Simulation summary

compound; space group; system; theory; remark; result; expt.
rock-salt zinc oxide; -; (001) surface plane, film thickness 4.3 Å; HSEsol; -; ionization potential 6.2 eV; ZnO (P63mc): ionisation energy = 7.82 eV (photothreshold)
alpha-calcium fluoride; -; (111) surface plane, film thickness 12.7 Å; GGA-PBE; -; CBM depth below vacuum 1.4 eV; -
Hg2ZnTe3; Imm2; (010) surface, 20.0 Å film; r2SCAN meta-GGA; -; CBM depth below vacuum 4.5 eV; -
MgB2TiO6; R-3; neutral Mg-on-Ti antisite, 40-atom cell, from the pure elements; WC; doubtful: it includes the strain energy of another functional's geometry; formation enthalpy 6.0 eV; -
Pd2Rh; #164; neutral vacant Pd site, supercell size: 27 atoms; GGA-PBE; -; density of states within about 0.4 eV of the Fermi energy 1.742 states/eV per atom; -
ZrWTe8; P422; (110) surface, 13.7 Å film; GGA-PBEsol; -; surface energy γ 0.3 J/m2; -
Ga4CoTh; #63; (110) surface plane, film thickness 11.9 Å; r2SCAN meta-GGA; -; surface energy γ 1.4 J/m2; -
Zr4PtZn; C2/m; -; GGA-PBEsol; -; "a-axis length 11.32 angstrom; b lattice parameter 3.313 angstrom; unit-cell edge length c 6.525 angstrom; mass per unit volume 8.848 g cm⁻³; mean nearest-neighbour distance 2.866 angstrom; conventional-cell β 106.4 °"; -
GeSiCSn; #156; (11-20) surface plane, film thickness 5.6 Å; GGA-PBE; -; surface energy γ 1.0 J/m2; -
AuGa2; -; (111) film, about 7 Å thick, with In for the outermost Ga; r2SCAN meta-GGA; -; density of states within about 0.2 eV of the Fermi energy 0.399 states/eV per atom; -
β-diniobium nitride; #162; neutral vacant Nb site, Nb-rich case, periodic cell with 27 atoms; GGA-PBE; doubtful: it includes the strain energy of another functional's geometry; formation enthalpy 2.7 eV; -
ZnHgSeTe; #156; (11-20) surface plane, film thickness 6.5 Å; r2SCAN meta-GGA; -; "mean nearest-neighbour distance 2.507 angstrom; film thickness t from the outermost nuclear positions 4.644 angstrom; shortest interatomic distance 2.377 angstrom"; -
AgLaF4; #166; neutral vacant La site, supercell size: 24 atoms; GGA-PBEsol; -; "calculated widest gap in the density of states around EF 2.997 eV; calculated energy of the lowest unoccupied state relative to the highest occupied state 0.000 eV"; -
ScInSe3; #194; (11-20) surface plane, film thickness 6.5 Å; GGA-PBE; doubtful: it includes the strain energy of another functional's geometry; surface energy γ 0.4 J/m2; -
AlGa4P2As3; #8; Se substitutional on As (site 2 of 3), 1 out of 9; r2SCAN+D3(BJ); doubtful: it includes the strain energy of another functional's geometry; energy of substitution 0.7 eV; -
MoNbB4; #191; (11-20) surface plane, film thickness 4.6 Å; GGA-PBEsol; -; workfunction 5.1 eV; -
In4NPAs2; P1; -; DFT-LDA; doubtful: the average over energy may be far from the value at the Fermi level itself, and can even change the other way; density of states within about 0.4 eV of the Fermi energy 0.109 states/eV per atom; -
ordered Ge1.5Si1.5N4; #5; neutral interstitial Cu, 28 atoms per supercell, pure elements as reference; r2SCAN meta-GGA; doubtful: it includes the strain energy of another functional's geometry; formation enthalpy 6.9 eV; -
Sn2GeSi3N8; #44; neutral interstitial F, supercell size: 28 atoms; TPSS; doubtful; "total spin magnetic moment of the cell 0.473 Bohr magnetons; highest spin moment of any atom 0.043 Bohr magnetons"; -
hexagonal close-packed iridium; -; -; RPBE; -; "density of states within about 0.2 eV of the Fermi energy 1.221 states/eV per atom; average Fermi velocity 5.127 10⁵ m/s"; -
TiZrHfPb3O9; #156; -; PBE+U; -; me* 0.33 m_e; -
Al2Cd; I4/mmm; (100) surface, 9.1 Å film; GGA-PBE; -; surface energy γ 0.6 J/m2; -
magnesium chromite; #141; -; DFT-LDA; -; highest spin moment of any atom 2.900 Bohr magnetons; ordered moment = 1.94 μB (for Cr, neutron diffraction)
NiTaSi; #216; (110) surface plane, film thickness 9.9 Å; GGA-PBE; -; workfunction 4.7 eV; -
fluorite-type lanthanum dihydride; #225; (110) surface plane, film thickness 7.9 Å; revPBE+D3(BJ); -; calculated energy gap 0.0 eV; bulk LaH2 (Fm-3m): band gap = 0 eV (metallic, no gap)
zinc-blende GaAs; F-43m; (110) surface, 22.0 Å film; r2SCAN meta-GGA; -; "mean nearest-neighbour distance 2.444 angstrom; film thickness t from the outermost nuclear positions 20.50 angstrom; shortest interatomic distance 2.420 angstrom"; -
α-quartz silica; -; (10-10) surface plane, film thickness 11.4 Å; PBE+D3(BJ); doubtful: the cell's symmetry or starting geometry may have kept it from a lower structure; ionization potential 7.4 eV; SiO2 (amorphous): ionisation energy = 9.4 eV
ordered Cd0.5Zn0.5S; #156; (11-20) surface plane, film thickness 7.9 Å; GGA-PBEsol; -; surface energy γ 0.4 J/m2; -
Ni3Mg4; #12; -; MACE-MPA-0 (machine-learned potential); -; "shear modulus (VRH average) 24.53 GPa; VRH-averaged elastic modulus E 65.66 GPa; Voigt-Reuss-Hill Poisson ratio ν_VRH 0.338; aggregate compressional wave velocity VP 5.030 km/s; polycrystalline transverse sound velocity 2.487 km/s; θD from the mean sound velocity 327.5 K"; -
chalcopyrite copper indium sulfide; -; (110) surface plane, film thickness 3.9 Å; PBE+D4; doubtful: it includes the strain energy of another functional's geometry; surface energy γ 0.6 J/m2; -
W5Nb2; #12; (001) surface plane, film thickness 10.5 Å; GGA-PBE; -; density of states within about 0.2 eV of the Fermi energy 0.835 states/eV per atom; -
ordered Sc0.5In0.5N; #10; neutral vacant Sc site (site 2 of 2), supercell size: 24 atoms; GGA-PBEsol; doubtful: the moment doesn't fit the electron count, so bands are partly filled on this k-mesh; "total spin magnetic moment of the cell 2.099 Bohr magnetons; highest spin moment of any atom 0.170 Bohr magnetons"; -